Calculated properties

Formula  Symmetry  Case  Functional  Remark  Result  observed
Sn3Te2Se  R32  -  optPBE-vdW  -  ΔEf -0.22 eV per atom  -
FePt2Pd6  C2/m  +4.5% [001]/[010] shear strain  HSE06  -  net spin moment 0.73 Bohr magnetons per atom  -
Pt2Zn4AlSi  P-6m2  -  r2SCAN  -  ΔEf -0.49 eV per atom  -
AgCd5  I4/mcm  -  PBEsol  -  electronic density of states near the Fermi level (within about 0.4 eV) 0.308 states/eV per atom  -
SnZrS3Te  P3m1  -  rev-vdW-DF2  -  cell volume per atom 25.2 Å³ per atom  -
Zr6AlCrO2  Amm2  pressure: 4 GPa  r2SCAN  -  cell volume per atom 16.4 Å³ per atom  -
Ca2Ag2GaSn3  Cm  pressure: 0.5 GPa  HSE06  -  cell volume per atom 23.9 Å³ per atom  -
ScPdNiGa  F-43m  -  HSE06  -  calculated bandgap 0.00 eV  -
C12H14Cl2N2O8  P-1  pressure: 1.5 GPa  HISS  -  calculated direct band gap 5.247 eV  -
hexachlorobenzene (C6Cl6)  -  -  rVV10  -  calculated bandgap 2.89 eV  -
KTe  P-62m  at 0.5 GPa  PBEsol  doubtful: differences from other cells or methods may come from unequal k-meshes, smearings or other settings  cell volume per atom 38.9 Å³ per atom  KTe (P-62m) at ambient pressure: volume = 43.66 Å³/atom (diffraction)
ordered Zn0.4Hg0.6Te  I-4m2  -  PBEsol  -  ΔEf -0.23 eV per atom  -
Ag6GeSO8  I41/amd  +4.5% [100]/[001] shear strain  PBEsol  -  elastic strain energy 2.493 meV atom⁻¹; shearing stress 1.310 GPa  -
Ca2Ti2As2OCl2  I4/mmm  biaxially strained by +0.75% in the (001) plane  HSE06  -  highest spin moment of any atom 0.868 μ_B  -
NaLa2Se3  P-3m1  -  BLYP  -  ΔEf -1.95 eV per atom  -
WMo2CrC4  Imm2  44% unlike-species pairs, Imm2 ordering  PBEsol  -  cell volume per atom 9.7 Å³ per atom  -
ZrSnS2Se2  Cm  biaxially strained by -3% in the (010) plane  r2SCANh  -  calculated direct band gap 0.627 eV  -
ordered Hf0.5Ti0.5VSeTe3  P1  cell parameters taken from HfTiZr2Se2Te6  r2SCAN+D3(BJ)  -  calculated bandgap 0.00 eV  -
ordered Rb0.5K0.5HSO3  P1  under uniaxial strain of +3% in the [001] direction  ωB97X  -  calculated bandgap 11.46 eV  -
In2PAs  Pm  -  r2SCAN  -  calculated bandgap 0.52 eV  -
ordered CrSeCl0.5I0.5  Pmm2  biaxially strained by +3% in the (001) plane  r2SCAN+rVV10  -  highest spin moment of any atom 3.197 μ_B; elastic strain energy 15.94 meV atom⁻¹; direction-averaged in-plane stress σip (positive for tension) 3.406 GPa  -
Mn3Ga  P63/mmc  -  r2SCAN+rVV10  -  electronic density of states near the Fermi level (within about 0.2 eV) 0.826 states/eV per atom; spin polarization ratio near the Fermi energy -52.59 %; highest spin moment of any atom 3.551 μ_B  Mn3Ga (I4/mmm): ordered moment = 2 μB (powder, for Mn, neutron diffraction)
Nb2As2P  Cm  -  PET-OMat-S (machine-learned potential)  -  ΔEf -0.52 eV per atom  -
V2AgTe4  P3m1  -  r2SCAN+rVV10  -  crystallographic density Dx 6.613 g/cm³; average nearest-neighbor distance 2.726 Å; cell length a 3.762 Å; c-axis lattice parameter 14.75 Å; ⟨dNN⟩ (V site, 6-fold coordination) 2.746 Å  -